Computed values

lanthanum actinium nitride (LaAc4N5) [I4]; r2SCAN + SOC; E_g (r2SCAN+SOC) 0.15 eV
elemental fluorine [Cmce]; r2SCAN + SOC; E_g (r2SCAN+SOC) 3.82 eV
lithium scandium niobium nitride (LiSc2NbN4) [Fmm2]; r2SCAN + SOC; E_g (r2SCAN+SOC) 1.00 eV
PbSnI4 [C2/m]; r2SCAN + SOC; E_g (r2SCAN+SOC) 1.68 eV
Cs2CdCl2F2 [I4/mmm]; r2SCAN + SOC; E_g (r2SCAN+SOC) 4.42 eV
Cu2BaGeSe4 [P3121]; r2SCAN + SOC; E_g (r2SCAN+SOC) 0.84 eV; vs lab value: band gap 1.88 eV (powder)
PdSe2S4Br2 [P-1]; r2SCAN + SOC; E_g (r2SCAN+SOC) 1.33 eV
strontium titanium trioxide [R-3c]; r2SCAN + SOC; E_g (r2SCAN+SOC) 2.31 eV; vs lab value: SrTiO3 (Pm-3m): band gap 3.2 eV (298 K)
C3H9Al3NO14P3 [Cc]; r2SCAN + SOC; E_g (r2SCAN+SOC) 5.49 eV
strontium aluminum antimonide (Sr5Al2Sb6) [Pnma]; r2SCAN + SOC; E_g (r2SCAN+SOC) 1.01 eV
cesium iridium sulfide (CsIrS2) [R-3m]; r2SCAN + SOC; E_g (r2SCAN+SOC) 1.49 eV
cesium potassium chromium oxide (Cs3KCr2O8) [P-3m1]; r2SCAN + SOC; E_g (r2SCAN+SOC) 3.38 eV